Computed values

Q: What does hybrid DFT (HSE06) give for InGaB2P4 in C2, monoclinic (C2 order)?
A: The computed E_gap is 0.95 eV.

Task: estimate the HSE06+D3 result for NaHSe in P4/nmm (remark: doubtful: two programs disagree under rev-vdW-DF2).
Answer: computed E_gap 3.41 eV

Task: estimate the DFT (r2SCAN) result for InAl5As3P3 in P3m1, trigonal.
Answer: computed E_gap 0.96 eV

Q: What does SOGGA give for NbMnFe in Imma, orthorhombic?
A: The computed E_gap is 0.00 eV.

Q: What does SOGGA11-X give for NiGeO2 in P1, triclinic (at 4 GPa) (remark: doubtful)?
A: The computed E_gap is 2.08 eV.

Task: estimate the DFT (r2SCAN) result for ScTa5 in Cm, monoclinic (at 1 GPa).
Answer: computed E_gap 0.00 eV

Task: estimate the mBEEF result for Mg2GeSe4 in Fd-3m, cubic (+0.75% biaxial strain in the (001) plane).
Answer: computed E_gap 0.00 eV
When unstrained Mg2GeSe4 (orthorhombic, Pnma) is measured, the band gap is 2.02 eV (single crystal).

Task: estimate the GW (G0W0 from r2SCAN) result for Pb4SnS5 in R-3m, rhombohedral.
Answer: computed E_gap 0.43 eV
In experiments on Pb0.8Sn0.2S (alloy, Pnma), the band gap is 1.22 eV (295 K, diffuse reflectance).

Task: estimate the hybrid DFT (HSE06) result for NbLi7 in Fm-3m.
Answer: computed E_gap 0.00 eV

Task: estimate the rVV10 result for SbPOCl8 in Pnma, orthorhombic.
Answer: computed E_gap 1.44 eV

Q: What does DFT (LDA) give for Hf2ZrSe4Te2 in Cm, monoclinic (at 8 GPa)?
A: The computed E_gap is 0.00 eV.

Task: estimate the hybrid DFT (HSE06) result for Mg4PdPt2 in R-3m, rhombohedral.
Answer: computed E_gap 0.00 eV